First-principles data

| formula | space group | method | result | experiment |
|---|---|---|---|---|
| Sr2Mn2BiAs3 | Pmmn | r2SCAN | volume 25 Å³ per atom | - |
| ThFe2B2 | Fddd | r2SCAN | density 9.56 g/cm³; energy above competing phases 72 meV/atom; cohesive energy 5.79 eV/atom; states at Fermi level 0.37 per eV per atom | - |
| BiUTe | P4/nmm | r2SCAN+rVV10 | bulk modulus 61 GPa | - |
| CoNiP | P4/nmm | r2SCAN | energy of formation -0.4 eV per atom | - |
| Sb | C2/c | PBE | volume 31 Å³ per atom | Sb (R-3m): volume 30.21 Å³/atom (299 K, diffraction) |
| NaCrFeP2 | P4/nmm | r2SCAN | net moment 0.0 μB per atom | - |
| MgMnSi2O6 | C2/c | r2SCAN+U | density 3.36 g/cm³ | MgMnSi2O6 (kanoite, P21/c): density 3.6 g/cm³ (calculated from X-ray cell, natural Mn1.02Mg0.88Fe0.10) |
| NaRh2GaP | I4mm | PBEsol, at 300 K with vibrations | volume at 300 K with vibrations by PBEsol 16.46 Å³ per atom | - |